Calculated properties

tetragonal ordered Sc0.75In0.25N (space group I4/mmm, #139) was studied in PBE, where its average volume per atom equals 11.8 Å3/atom.
Within MACE-MPA-0 (machine-learned potential), zincblende SiC is found to have an average volume per atom of 10.6 Å3/atom. Measurements on it find a volume of 10.35 Å³/atom (diffraction).
trigonal ordered Cd0.5Zn0.5Se (space group P3m1, #156) was studied in LDA, where its enthalpy of formation equals -0.58 eV atom⁻¹.
cubic Sr4TeO3 (space group Pm-3m, #221) was studied in PBEsol, where its shear modulus (VRH average) equals 38.89 GPa, its VRH-averaged elastic modulus E equals 95.20 GPa, its maximum phonon frequency at Γ (simulation cell) equals 287.1 cm^-1, its polycrystalline Poisson's ratio ν (Hill average) equals 0.224, its v_L (polycrystal) equals 4.822 km s⁻¹ and its shear sound speed (polycrystalline) equals 2.876 km s⁻¹.
trigonal TaMoC2 (space group P-3m1, #164) (on the lattice of MoVC2) was studied in r²SCAN, where its e-ph resistivity at 300 K (I ∥ ab) equals 26.54 μΩ cm, its c-axis electron-phonon resistivity at 300 K equals 27.19 μΩ cm, its electron-phonon interaction constant lambda equals 0.780 and its electron mean free path at 300 K equals 3.432 nm.
Within PET-MAD-S 1.6 (machine-learned potential), rhombohedral ordered Mg0.5Zn0.5O (space group R3m, #160) (-0.75% biaxial strain in the (0001) plane) is found to have an average volume per atom of 11.7 Å3/atom.
defect chalcopyrite Al2CdS4 was studied in PBEsol, where its conduction-band effective mass equals 0.27 mₑ.
wurtzite AlN (at 3 GPa) was studied in PBE, where its harmonic average of the effective mass of holes over crystal directions equals 0.665 mₑ.
Within PBEsol, tetragonal NbZrHf2N4 (space group I-4m2, #119) is found to have a lowest zone-center optical phonon frequency (negative if imaginary) of 128.7 cm^-1, an e-ph resistivity at 300 K (I ∥ ab) of 26.61 μΩ cm, a c-axis electron-phonon resistivity at 300 K of 34.38 μΩ cm, an electron-phonon interaction constant lambda of 1.493 and an electron mean free path at 300 K of 2.693 nm.
Within LDA, cubic AlAgLi2 (space group F-43m, #216) is found to have an average volume per atom of 14.5 Å3/atom. Measurements on AlAgLi2 (F-43m) find a volume of 16.00 Å³/atom (diffraction).
Within PET-OMAD-S (machine-learned potential), β-Sn (+2.4% biaxial strain in the (001) plane, other dimensions held) is found to have a lowest zone-center optical phonon frequency (negative if imaginary) of 38.36 cm^-1.
Within rigid-ion Morse (force field), CaZnO2 (space group I41/amd) is found to have an average volume per atom of 11.6 Å3/atom.